Computed values

When Mn₂VAl intermetallic in Fm-3m is calculated with r²SCAN, the heat of formation is -0.36 eV/atom. We ran HSE on cubic LaAlO₃ in Pm-3m and found that its calculated Eg (direct) is 5.02 eV. Experimentally, LaAlO3 (R-3c) has a band gap of 5.6 eV (single crystal, optical measurement). We ran r²SCAN on CsCl-type HfRu (partner: sapphire(0001)) and found that its Wad on α-Al2O3(0001) (r2SCAN) is 3.07 J/m2. We ran r²SCAN on lithium fluoride (LiF) in P6₃/mmc (remark: the crystal is unstable) and found that its oxidative stability limit versus lithium is 6.25 V. We ran DD-r2SCANH on beryllium aluminum oxide (BeAl₂O₄) in Fd-3m and found that its smallest vertical gap relative to the band gap Eg, both from DD-r2SCANH is 0.00 eV. When RaFe2AsP in I4mm is calculated with r²SCAN, the magnetic moment is 0.00 Bohr magnetons per atom. We ran r2SCAN, of the electrons alone on SrZn(CO3)2 in P-4n2 and found that its refraction index is 1.604 and its optical birefringence is 0.199. When iron titanium silicide (Fe₂TiSi) in Fm-3m is calculated with r²SCAN, the calculated band gap is 0.79 eV. When Fe2TiSi (full Heusler L2_1, Fm-3m) is measured, the band gap is 0.4 eV (film, 300 K, optical absorption). When CaZnOSe in P63mc is calculated with r²SCAN, the in-plane strain for the best match to the Si(111) substrate without symmetry breaking is 0.3 %, the MCIA on the silicon (111) substrate for mismatch up to 2% is 13 Å², the in-plane strain for the best simple symmetry-conserving match to the silicon (111) substrate is 0.3 % and the lattice mismatch strain with Si(111) at the best simple match is 0.3 %. We ran r²SCAN on copper nickel oxide (CuNi₃O₄) in P4/nmm and found that its highest magnetic moment on any atom is 1.57 Bohr magnetons and its saturation magnetization is 0.00 T. We ran PET-OMat, harmonic (on a structure that the potential relaxed and DFT didn't) on MnO in P42/mnm and found that its lowest zone-center optical phonon frequency (MLIP, imaginary shown as negative) is 50 cm-1, its highest Γ-point phonon frequency without LO-TO splitting (machine-learning potential) is 501 cm-1, its lowest cell-doubling zone-boundary phonon frequency (MLIP, imaginary modes shown as negative) is 66 cm-1, its imaginary soft-mode frequency from an ML potential (most negative value, 0 if none) is 0 cm-1, its highest phonon wavenumber calculated with a machine-learning force field is 546 cm-1 and its average phonon frequency from a machine-learning interatomic potential is 284 cm-1. In experiments on MnO (rhombohedrally distorted rock salt, type-II antiferromagnetic, Fm-3m), the highest zone-centre phonon is 293.6 cm⁻¹ (single crystal, 4.3 K, inelastic neutron scattering). We ran r²SCAN on Sc₂CBr in R-3m and found that its cell volume per atom is 17.1 Å^3/atom. When barium aluminum fluoride (Ba₂AlF₇) in P4/nmm is calculated with r²SCAN, the mass density is 4.69 g/cm^3, the formation energy with respect to competing phases is 68 meV atom⁻¹ and the cohesion energy is 5.43 eV/atom. We ran r²SCAN on CoBr2 in P-3m1 and found that its cell volume per atom is 25.7 Å^3/atom. When lanthanum copper nickel oxide (La₂CuNiO₅) in P4/mmm is calculated with r²SCAN, the cell volume per atom is 12.5 Å^3/atom. We ran r²SCAN on Ba2CuTeO6 in I4/mmm and found that its in-plane strain for the best match to the Fe(001) substrate without symmetry breaking is 2.6 %, its MCIA on the iron (001) substrate for mismatch up to 2% is 205 Å², its in-plane strain for the best simple symmetry-conserving match to the iron (001) substrate is 2.6 % and its lattice mismatch strain with Fe(001) at the best simple match is 2.6 %. We ran r²SCAN on AlOF in P4/mmm and found that its magnetic moment is 0.00 Bohr magnetons per atom. When Mn2Ni3Ge in I4/mmm is calculated with r²SCAN, the mass density is 8.15 g/cm^3, the cohesion energy is 4.33 eV/atom and the D(EF) is 0.52 per eV per atom. When BaMgGeO4 in P63 is calculated with HSE, the calculated Eg (direct) is 5.37 eV. We ran r²SCAN on Co₃Al intermetallic in Fm-3m and found that its cell volume per atom is 11.3 Å^3/atom. We ran r²SCAN on actinium cobalt bromide (Ac₂Co₁₅Br₂) in P-3 and found that its in-plane strain for the best simple symmetry-conserving match to the (0001) surface of hexagonal BN is 1 %. We ran HSE on K₆MoO₃(SO₄)F₄ in P3m1 and found that its calculated Eg (direct) is 5.02 eV. When cubic perovskite TlMnCl₃ is calculated with r2SCAN+U, the highest magnetic moment on any atom is 4.45 Bohr magnetons, the saturation magnetization is 0.00 T and the FM stabilisation energy against the most favourable competing order is -43 meV per magnetic atom. Measurements on TlMnCl3 (phase not stated) find an ordered moment of 4.7 μB (for Mn, 4.2 K, neutron diffraction). We ran r2SCAN+rVV10 on LiCa₄Sb₃O in I4/mcm and found that its cell volume per atom is 25.2 Å^3/atom. We ran r²SCAN on molybdenum manganese phosphide (MoMnP) in Pnma and found that its magnetic moment is 0.00 Bohr magnetons per atom. We ran r²SCAN on sodium manganese gallium oxide (NaMn₂GaO₄) in Pmn2₁ and found that its mass density is 4.23 g/cm^3, its formation energy with respect to competing phases is 21 meV atom⁻¹ and its cohesion energy is 4.68 eV/atom. When manganese cobalt boride (MnCoB) in P4/mbm is calculated with r²SCAN, the calculated band gap is 0.00 eV. We ran r²SCAN on TiCo₃ intermetallic in Fm-3m and found that its magnetic moment is 1.14 Bohr magnetons per atom. We ran r²SCAN on BaZn(CO₃)₂ in R-3c and found that its magnetic moment is 0.00 Bohr magnetons per atom. We ran r²SCAN on BaSr₂SiO₅ in I4/mcm and found that its heat of formation is -3.22 eV/atom. When Mn₂AsP in R3m is calculated with r²SCAN, the cell volume per atom is 21.0 Å^3/atom. We ran GGA-PBE on lanthanum cobalt bromide (La₂Co₁₅Br₂) in P-3 and found that its mass density is 6.68 g/cm^3, its formation energy with respect to competing phases is 72 meV atom⁻¹, its cohesion energy is 4.81 eV/atom and its D(EF) is 0.98 per eV per atom.